Calculated properties

1. Mg5Cd (space group Amm2, #38): r2SCAN cell volume per atom 22.0 Å³/atom
2. ZrPt8 (space group I4/mmm, #139): BEEF-vdW cell volume per atom 16.3 Å³/atom
3. V2PdAuS4 (space group P-3m1, #164): PET-MAD-S 1.6 (machine-learned potential) cell volume per atom 16.4 Å³/atom
4. Fe2Pd3Pt3 (space group Fmmm, #69): r2SCAN cell volume per atom 14.5 Å³/atom
5. Ca4Ni4Al (space group C2/m, #12): PBEsol cell volume per atom 19.8 Å³/atom
6. Co2IrNi3Ga2 (space group P-4m2, #115), +1.5% (001) biaxial strain: PBEsol cell volume per atom 11.7 Å³/atom
7. C8H10P2 (space group P21/c), at 1 GPa: r²SCAN+D3(BJ) cell volume per atom 9.9 Å³/atom
8. Fe2Si8As3P5 (space group P1, #1), 47% unlike-species pairs, P1 ordering: HSE06 cell volume per atom 16.5 Å³/atom
9. TaV2Si6 (space group C222, #21), +1.5% (001) biaxial strain: vdW-DF3-opt2 cell volume per atom 13.8 Å³/atom
10. orthorhombic chromium monoboride: PET-OMat-S (machine-learned potential) cell volume per atom 8.3 Å³/atom; vs measured: volume 8.55 Å³/atom (diffraction)
11. SrTl2As2 (space group R-3m, #166): PBEsol cell volume per atom 29.5 Å³/atom
12. WMo2O8 (space group C2/m, #12): PBEsol cell volume per atom 15.8 Å³/atom